Simulation summary

r²SCAN predicts that Lu4C3 (Pm-3m, No. 221) has a bulk modulus K of 125 GPa.

PBE gives NaGaSe2 (Pna21) a cell volume per atom of 28.1 A^3/atom.

r²SCAN predicts that B1 potassium fluoride has a r2SCAN-calculated ε_inf of 1.94. When it is measured, the electronic permittivity is 1.85.

r²SCAN predicts that α-tristrontium phosphate (R-3m, No. 166) has a modulus of elasticity in shear of 49 GPa and an elastic modulus (E) of 126 GPa.

DD-r2SCANH gives Mg4OF6 (P6_3mc, No. 186) an Eg^dir − Eg (DD-r2SCANH) of 0.02 eV.

r2SCAN+U gives Ni9O8F2 (C2/m, No. 12) a formation energy of -1.36 eV per atom.

r²SCAN gives K2Pb2S3 (R32) a ρ of 3.97 g/cm³ and an E_coh per atom of 3.20 eV per atom.

r²SCAN predicts that LaPd2P2 (I4/mmm, No. 139) has a calculated energy band gap of 0.00 eV.

r²SCAN gives Ti4Fe3Pd (Im-3m, No. 229) a largest atomic magnetic moment of 1.96 μB, a volume magnetization μ0M of 0.12 T and a Fermi-level spin polarization magnitude of 28 %.

GW (G0W0@HSE06) gives Ca3PCl3 (Pm-3m) a calculated energy band gap of 4.05 eV.

HSE06 gives ZnBe2N2 (Amm2, No. 38) a formation energy of -0.73 eV per atom.

PBE predicts that LaPtBr (P21/c) has a magnetic moment of 0.00 μB/atom.

r2SCAN+U gives CaMnP2O7 (P-1) a ρ of 3.43 g/cm³ and an energy above the convex hull of competing phases of -6 meV atom⁻¹.

PBE gives tungsten(IV) selenide (WSe2) (C2/m, No. 12) a ρ of 7.46 g/cm³, an energy above the convex hull of competing phases of 92 meV atom⁻¹, an E_coh per atom of 5.01 eV per atom and an electronic density of states at the Fermi level N(EF) of 0.15 per eV per atom. Experimentally, WSe2 (P63/mmc) has a density of 9.2 g/cm³ and a cohesive energy of 5.13 eV per atom (heats of formation).

r2SCAN+rVV10 predicts that UO2(OH)2 (Aea2) has a cell volume per atom of 12.0 A^3/atom. As measured, UO2(OH)2 (Pbca) has a volume of 12.59 Å³/atom (diffraction).

r2SCAN+U predicts that Li2Ni3F8 (P6_3mc, No. 186) (remark: the magnetic order is undecided) has a magnetic moment of 0.00 μB/atom.